[PBEsol] TaAs₂ [C2/m], under -0.8% of biaxial strain in the (010) plane: a = 9.270 Å, unit-cell parameter b = 3.390 Å, unit-cell edge length c = 7.693 Å; vs observed: TaAs2 (C2/m): a = 9.329, b = 3.385, c = 7.753 Å (powder XRD, on the paper's own axes)
[MEAM (force field)] Pd5Ni [P-3m1], (10-10) surface, 7.2 Å film: surface energy = 1.62 J/m2
[PBE] TiVO4 [I-4m2], (100) surface, 5.7 Å film: nearest-neighbor distance averaged over all atoms = 1.849 Å, film thickness (nucleus to nucleus) = 4.585 Å, minimum distance between any two atoms = 1.750 Å
[PBEsol+D3(BJ)] khatyrkite (Al₂Cu): mean density of states in a window of roughly ±0.2 eV centred on EF = 0.344 states/eV per atom
[PET-OMat-S+D3(BJ) (machine-learned potential)] K₂NiAs₂(100) surface [Cmcm], 9.6 Å film: surface energy = 0.48 J/m2
[PBE] H-phase Ti₂AlN(11-20) surface, 7.4 Å film (remark: doubtful: it includes the strain energy of another functional's geometry): surface energy = 2.37 J/m2
[PBE] Al4PAs2Sb [R3m], Ge substituting for Sb, 1 in 4 (remark: doubtful: it includes the strain energy of another functional's geometry): energy of substitution = 0.34 eV
[PBE+D3] Mg₂ZnO₃ [P-3m1] (remark: doubtful: it includes the strain energy of another functional's geometry): ΔEf = -2.19 eV/atom